Simulation summary

1. Al3InSbAs3 (#156): GGA-PBEsol shear modulus (Hill average) 31.35 GPa, Young's modulus (Hill average) 80.45 GPa, elastic constant C11 106.9 GPa, elastic constant C12 43.05 GPa, elastic constant C13 32.46 GPa
2. MoTa2Nb4 intermetallic (#12): PET-OMat-S (machine-learned potential) shear modulus (Hill average) 30.04 GPa, Young's modulus (Hill average) 85.45 GPa, Poisson's ratio (Hill average) 0.422, longitudinal speed of sound in a polycrystal 4.510 km/s, transverse speed of sound in a polycrystal 1.652 km/s, elastic Debye temperature 213.6 K
3. Sc3O4At (#123): PET-MAD-S 1.6 (machine-learned potential) shear modulus (Hill average) 46.87 GPa, Young's modulus (Hill average) 118.2 GPa, elastic constant C11 240.4 GPa, elastic constant C12 82.64 GPa, elastic constant C13 14.49 GPa, elastic constant C33 114.7 GPa
4. Hf2PtNi intermetallic (#11): PET-OMat-S (machine-learned potential) shear modulus (Hill average) 48.00 GPa, Young's modulus (Hill average) 131.3 GPa, Poisson's ratio (Hill average) 0.367, longitudinal speed of sound in a polycrystal 3.992 km/s, transverse speed of sound in a polycrystal 1.827 km/s, elastic Debye temperature 235.5 K
5. HgSe (R3m): Stillinger-Weber (force field) shear modulus (Hill average) 18.83 GPa, Young's modulus (Hill average) 50.36 GPa, elastic constant C11 78.24 GPa, elastic constant C12 40.15 GPa, elastic constant C13 36.43 GPa, elastic constant C33 81.96 GPa [experiment: HgSe (F-43m): shear modulus = 14.8 GPa (isotropic average of measured elastic constants)]
6. BaPt intermetallic (#194): HISS shear modulus (Hill average) 19.76 GPa, Young's modulus (Hill average) 52.70 GPa, elastic constant C11 74.80 GPa, elastic constant C12 40.86 GPa, elastic constant C13 33.98 GPa, elastic constant C33 112.6 GPa
7. Zn4Mg3Se3Te4 (R3m): PET-MAD-S 1.6 (machine-learned potential) shear modulus (Hill average) 20.11 GPa, Young's modulus (Hill average) 52.34 GPa, elastic constant C11 74.04 GPa, elastic constant C12 28.47 GPa, elastic constant C13 25.73 GPa, elastic constant C33 88.78 GPa
8. Bi3Mg4SbO14 (#12): SevenNet-l3i5 (machine-learned potential) shear modulus (Hill average) 53.11 GPa, Young's modulus (Hill average) 138.3 GPa, Poisson's ratio (Hill average) 0.302, longitudinal speed of sound in a polycrystal 5.444 km/s, transverse speed of sound in a polycrystal 2.899 km/s, elastic Debye temperature 412.5 K